Calculated properties

- C18H10Cl2O2S2 (P-1), at 1 GPa: rVV10 volume 10.4 Å³/atom; vs expt.: C18H10Cl2O2S2 (P-1) at ambient pressure: volume = 11.20 Å³/atom (130 K, diffraction)
- CoPu2 (P-62m, #189), +3.6% (0001) biaxial strain: DFT-PBEsol density of states within about 0.2 eV of the Fermi level 3.620 states/eV per atom, spin polarisation near the Fermi level 71.24 %, largest spin moment on one atom 4.823 μB, energy relative to the unstrained cell 5.182 meV/atom, mean in-plane stress, positive in tension 0.730 GPa
- Cr2HfN5Ti2 (R3m, #160): LDA (VWN) net moment 0.43 μB/atom
- C3H3BrO2 (Cmc21, #36), P = 4 GPa: DD-r²SCANH theoretical band gap 5.09 eV
- C4S6 (P21/c, #14): r²SCAN+D4 (remark: doubtful) mean electron mass 1.34 m_e
- AgLaSrZn (Pm, #6), Pm site ordering, fraction of unlike pairs = 75%: PET-MAD-S 1.6 (machine-learned potential) volume 29.1 Å³/atom
- PTa2 (I4/mcm, #140): DFT-HSE06 volume 15.4 Å³/atom
- GaGeMn (P4/nmm, #129), +1% (001) biaxial strain: SevenNet-l3i5 (machine-learned potential) volume 15.5 Å³/atom
- CrRu3V4 (P4/mmm, #123): PET-OMat-S (machine-learned potential) bulk modulus 233 GPa
- GaO2SbSe (P4mm, #99), +1.5% (001) biaxial strain: DFT-HSE06 theoretical smallest direct gap 2.389 eV, median energy of the optical transitions 5.513 eV, energy relative to the unstrained cell 5.394 meV/atom, mean in-plane stress, positive in tension 3.571 GPa
- CdHfF6 (P3): DFT-PBEsol mean electron mass 0.71 m_e
- RuW2 (I4/mmm, #139): DFT-r2SCAN density of states within about 0.2 eV of the Fermi level 1.039 states/eV per atom, mean Fermi velocity 4.342 10⁵ m/s
- elemental nitrogen (N) (P63/mmc, #194), -2% (0001) biaxial strain: rev-vdW-DF2 theoretical band gap 6.85 eV; vs expt.: N2 (Pa-3): optical gap = 8.5 eV (film, 6 K, VUV absorption)
- Cu2SSnTe2 (P3m1, #156): DFT-PBEsol volume 20.6 Å³/atom
- AgNiS2 (P63/mmc), +1.5% biaxial strain in the (0001) plane: PET-OMat-S (machine-learned potential) energy relative to the unstrained cell 2.733 meV/atom, mean in-plane stress, positive in tension 1.588 GPa
- Al4CaCuPtSr (C2, #5), ordered C2 structure: PET-OMAD-S (machine-learned potential) bulk modulus 55 GPa